Ge2BiSbTe2Se3 in Cm by MACE-MPA-0 (machine-learned potential) → V/N 30 Å³/atom
Pd₂GeSi in No. 31 by PET-OMat-S (machine-learned potential) → V/N 16 Å³/atom
halite (NaCl) by SCAN → V/N 22 Å³/atom [experimental value: volume 22.42 Å³/atom (295 K, diffraction)]
Al₂Ni₂CoTi in No. 156 by PBE → V/N 12 Å³/atom
Ge2HfSi3N8 in Pm by PBEsol → V/N 12 Å³/atom
Cd2TeS in P-4m2 by PBEsol → V/N 29 Å³/atom
MnVBe in No. 40 by PBEsol → V/N 10 Å³/atom
K5Sr2Sb3 in I4/mmm by r2SCAN → V/N 42 Å³/atom
AlSc₂YN₄ in No. 160 by PET-MAD-S 1.6 (machine-learned potential) → V/N 11 Å³/atom
YTi2Ga4 in I4/mmm by LDA → V/N 17 Å³/atom [experimental value: volume 17.65 Å³/atom (diffraction)]
fcc Sc by PBEsol → V/N 24 Å³/atom [experimental value: volume 23.41 Å³/atom (diffraction)]
Ti₃Zn₂O₈ in No. 166 by rigid-ion Morse (force field) → V/N 11 Å³/atom
Cs3KSe6 in Cm by PET-MAD-S 1.6 (machine-learned potential) → V/N 37 Å³/atom
Ni₂PdPtSiGe₃ in No. 6 by MACE-MPA-0 (machine-learned potential) → V/N 15 Å³/atom
NbAg₃O₄ in No. 15 by PET-OMat-S (machine-learned potential) (remark: doubtful: it relaxed to a cell whose proportions differ from the given one's by over 8%) → V/N 16 Å³/atom
wurtzite ZnSe in No. 186 by Stillinger-Weber (force field) → V/N 23 Å³/atom [experimental value: volume 22.39 Å³/atom (diffraction)]